Simulation summary

Q: What does HISS+SOC give for the (110) surface of RuIrCuAl (space group P4mm) (8.1 Å film)?
A: The work function Φ is 4.85 eV.

Task: estimate the DFT (r2SCAN) result for a neutral Pd-site vacancy (V_Pd) (site 2 of 4) in Cr₂Pd₉Sb (space group P4/mmm) (24-atom cell).
Answer: electronic DOS in a window of about ±0.4 eV centered on the Fermi energy 0.848 states/eV per atom, spin polarization P close to the Fermi level 42.76 %, net magnetic moment of the simulation cell (spin only) 13.61 Bohr magnetons and largest on-site spin moment 3.549 Bohr magnetons

Task: estimate the r2SCAN+rVV10 result for Ta₄InC₃ (space group P6₃/mmc).
Answer: electronic DOS in a window of about ±0.4 eV centered on the Fermi energy 0.273 states/eV per atom

Q: What does DFT-PBEsol give for FrLuS₂ (space group R-3m)?
A: The calculated E_gap is 1.79 eV.

Task: estimate the DFT-PBEsol result for a neutral Se-site vacancy (V_Se) in MoCu₃Se₄ (space group P-43m) (32-atom cell, from the pure elements).
Answer: ΔE_f 2.76 eV

Task: estimate the MS-B86bl result for the (10-10) FeGa₂Al₆ surface (space group P-62m) (6.1 Å film).
Answer: work function Φ 4.15 eV

Q: What does rVV10 give for ScInS3 (space group P21/m)?
A: The formation energy is -1.31 eV/atom.

Q: What does DFT (r2SCAN) give for Li substituting for Mg (site 2 of 2) in Mg2SnZnO4 (space group Pm) (6.25% Li)?
A: The unit-cell parameter a is 5.466 Å, the cell parameter along the b axis is 3.327 Å, the cell length c is 5.926 Å, the average distance from the dopant site to its 4 nearest neighbors is 2.071 Å and the volumetric strain based on volume per atom is 0.005 %.

Q: What does hybrid DFT (HSE06) give for Cl substituting for O (Cl_O) in Ba₂YAuO₆ (space group Fm-3m) (1 in 24) (remark: doubtful: the run may have ended in a false, metastable or unconverged electronic or spin state)?
A: The calculated maximum gap around the Fermi energy is 2.155 eV and the calculated highest occupied to lowest unoccupied eigenvalue gap is 0.000 eV.

Task: estimate the DFT (r2SCAN) result for Sc₃Cu₇Zn₂ (space group R-3m).
Answer: unit-cell parameter a 4.998 Å and cell length c 24.17 Å

Task: estimate the DFT (LDA) result for LaSeF (space group P6₃/mmc).
Answer: calculated E_gap 1.65 eV
When it is measured, the band gap is 2.81 eV (powder, diffuse reflectance).

Q: What does hybrid DFT (HSE06) give for As substituting for O (As_O) in VOF₂ (space group P2₁/c) (1 in 8)?
A: The calculated maximum gap around the Fermi energy is 0.625 eV, the calculated highest occupied to lowest unoccupied eigenvalue gap is 0.625 eV, the net magnetic moment of the simulation cell (spin only) is 11 Bohr magnetons and the largest on-site spin moment is 1.984 Bohr magnetons.

Task: estimate the DFT-PBEsol result for the (100) Pd₅Se surface (space group C2/m) (11.5 Å film).
Answer: electronic DOS in a window of about ±0.2 eV centered on the Fermi energy 0.798 states/eV per atom

Task: estimate the vdW-DF-C09 result for YBiO4 (space group C2/c) (remark: doubtful: it includes the strain energy of another functional's geometry).
Answer: formation energy -2.20 eV/atom

Task: estimate the DFT (r2SCAN) result for AuAg₄In (space group P3m1).
Answer: unit-cell parameter a 2.993 Å, cell length c 14.18 Å, mass density 11.22 g/cc, mean distance to the closest neighbouring atom 2.903 Å and closest atom–atom distance 2.879 Å

Task: estimate the BEEF-vdW result for the (11-20) CaNiO₃ surface (space group R-3c) (5.3 Å film).
Answer: work function Φ 5.97 eV

Q: What does MS-B86bl give for Br substituting for P in zinc-blende GaP (space group F-43m) (1 in 16) (remark: doubtful: it includes the strain energy of another functional's geometry)?
A: The substitution energy E_sub is 3.06 eV.

Task: estimate the DFT (r2SCAN) result for Mg substituting for Zn (Mg_Zn) in Pt₉CuZn₂ (space group P4/mmm) (1 in 8).
Answer: electronic DOS in a window of about ±0.4 eV centered on the Fermi energy 0.731 states/eV per atom

Task: estimate the DFT (r2SCAN) result for Cu₈O₇ (space group I-4m2).
Answer: electronic DOS in a window of about ±0.4 eV centered on the Fermi energy 0.265 states/eV per atom, spin polarization P close to the Fermi level -41.88 % and largest on-site spin moment 0.625 Bohr magnetons

Q: What does DFT (LDA) give for a neutral Sn vacancy (next to 4 Ge) in SnGe4Si (space group P1) (24-atom cell)?
A: The electronic DOS in a window of about ±0.4 eV centered on the Fermi energy is 0.176 states/eV per atom.

Task: estimate the r2SCAN+SOC result for the (0001) Hf₃ZrIn₃ surface (space group P6₃/m) (12.5 Å film).
Answer: work function Φ 4.19 eV

Q: What does DFT (LDA) give for the (110) PuRu surface (space group Pm-3m) (9.4 Å film) (remark: doubtful: it includes the strain energy of another functional's geometry)?
A: The surface energy is 1.45 J m-2.

Q: What does DFT (r2SCAN) give for B substituting for C (B_C) in Nb₂CN (space group P6₃/mmc) (1 in 8)?
A: The substitution energy E_sub is 0.33 eV.

Q: What does WC give for a (001) film of In₂Se (about 9 Å thick, with Li for the outermost In)?
A: The work function Φ is 2.43 eV.